First-principles data

## simple cubic tin
PBE+D2 results
volume: 27.2 Å³ per atom
measured: Sn (I41/amd): volume = 27.05 Å³/atom (diffraction)

## BST50 (BaSrTi2O6) in Amm2, at 2 GPa
PET-OMAD-S (machine-learned potential) results
volume: 12.1 Å³ per atom

## Ga2AlBAs4 in Pm, +0.75% uniaxial strain along [100]
PBE results
volume: 21.2 Å³ per atom

## zinc-blende ZnTe, +1% biaxial strain in the (001) plane
r²SCAN+D3(BJ) results
volume: 28.0 Å³ per atom
measured: unstrained ZnTe (F-43m): volume = 28.22 Å³/atom (diffraction)

## MnWF6 in R-3, +1.6% biaxial strain in the (0001) plane
PET-OMat-S (machine-learned potential) results
volume: 17.1 Å³ per atom

## KFeHf2O6 in Amm2
PBE results
volume: 14.0 Å³ per atom

## Pt2GeSi in Pmc21
PET-OMAD-S (machine-learned potential) results
volume: 15.5 Å³ per atom

## delafossite CuAlO2 in R-3m, -2.4% biaxial strain in the (0001) plane
rigid-ion Morse (force field) results
volume: 9.4 Å³ per atom
measured: unstrained CuAlO2 (R-3m): volume = 10.04 Å³/atom (diffraction)

## Cu2InAlO4 in C2/m
MACE-MPA-0 (machine-learned potential) results
volume: 12.3 Å³ per atom

## MoReS3Se in P3m1, +2.4% biaxial strain in the (0001) plane
PBE+D3(BJ) results
volume: 18.2 Å³ per atom

## YSc3InN5 in Cmcm
PET-OMat-S (machine-learned potential) results
volume: 12.5 Å³ per atom

## ordered Hf0.5Ti0.5O2 in P21, -2.25% biaxial strain in the (001) plane
PBEsol results
volume: 10.1 Å³ per atom